vanadium disilicide (VSi2) (P6222), (10-12) facet, outer planes as cut: Si/Si2/Si/Si at depths of 0.0/0.4/0.9/1.2 Å | optB88-vdW//rev-vdW-DF2 (remark: not checked against measurements) | vacuum work function 5.1 eV; vs lab value: VSi2 (P6422): work function = 4.63 eV (photoemission in ultrahigh vacuum)
ruthenium metal (Ru) (P63/mmc), cleavage through a sheet of Cu on Ru sites in the (0001) plane, 1 Cu per 4 primitive in-plane unit cells (planar density 3.95 × 10¹⁴ cm⁻²), electrically neutral cell, cleaved between layers initially 2.13 Å apart, Cu on the relaxed fracture surface | r2SCAN | vacuum work function (of the face with Cu) 4.9 eV
iridium monosilicide (IrSi) (Pnma), (100) facet, outer planes as cut: Si/Ir2/Si/Si at depths of 0.0/1.0/2.0/2.8 Å, axes: 5.6 × 3.3 × 6.3 Å | optB88-vdW//rev-vdW-DF2 (remark: not checked against measurements) | vacuum work function 5.1 eV; vs lab value: IrSi (Pnma): work function = 5.08 eV (photoemission in UHV)
wolfram (W) (Im-3m), (4 3 -1) surface, stepped surface with (110) terraces, unreconstructed | r2SCAN+rVV10 on rescaled PBEsol geometries (remark: not checked against measurements) | vacuum work function 4.7 eV
CuAl (C2/m), (001) surface, outer planes as cut: Al/Al/Al/Cu at depths of 0.0/0.2/0.4/1.7 Å, axes: 12.1 × 4.1 × 6.9 Å | RPBE//rev-vdW-DF2 (remark: not checked against measurements) | vacuum work function 4.3 eV
copper (Cu) (Fm-3m), cleavage through a sheet of Y on Cu sites in the (111) plane, 1 Y per 4 primitive in-plane unit cells (planar density 4.52 × 10¹⁴ cm⁻²), electrically neutral cell, cleaved between layers initially 2.06 Å apart, Y on the relaxed fracture surface | r2SCAN | vacuum work function (of the face with Y) 2.2 eV
cobalt disilicide (CoSi2), (223) facet, CaF₂ structure, non-reconstructed, cut off-axis from (111), complete Si–Co–Si sandwich atop each terrace, step-edge termination with the third lowest PBEsol energy midway between the Si-rich and Co-rich limits, fewest neighbors on Co (4), 1 fewer Si per edge repeat than bulk and terraces account for | RPBE on rescaled PBEsol geometries (remark: not checked against measurements) | vacuum work function 4.6 eV
nickel disilicide (NiSi2), (021) facet, fluorite structure, unreconstructed, terrace ending in a whole Si-Ni-Si layer, vicinal to (111), third lowest-energy edge termination in PBEsol at midway chemical potentials, whose least coordinated atom is Si with 4 neighbours, stoichiometric | RPBE on rescaled PBEsol geometries (remark: not checked against measurements) | vacuum work function 4.7 eV
Al(111) with 25% of its top-layer atoms replaced by Co | PBEsol (remark: the clean slab's structure differs between functionals; the added element's arrangement is assumed) | vacuum work function 4.0 eV
titanium mononitride (TiN) (Fm-3m), (375) facet, unreconstructed, vicinal to N-ended (111), lowest-energy edge termination in PBEsol at midway chemical potentials, whose least coordinated atom is N with 3 neighbours, with 1 fewer N atom per period than the crystal and its terraces would have | PBEsol (remark: not checked against measurements) | vacuum work function 4.8 eV; vs lab value: TiN (Fm-3m): work function = 4.7 eV
platinum dialuminide (PtAl2) (Fm-3m), (111) facet, outer planes as cut: Al/Al/Pt/Al at depths of 0.0/1.7/2.6/3.4 Å | r2SCAN+rVV10//rev-vdW-DF2 (remark: not checked against measurements) | vacuum work function 4.5 eV
Mo(110) with 25% of its top-layer atoms replaced by Au | PBEsol (remark: the added element's arrangement is assumed) | vacuum work function 4.8 eV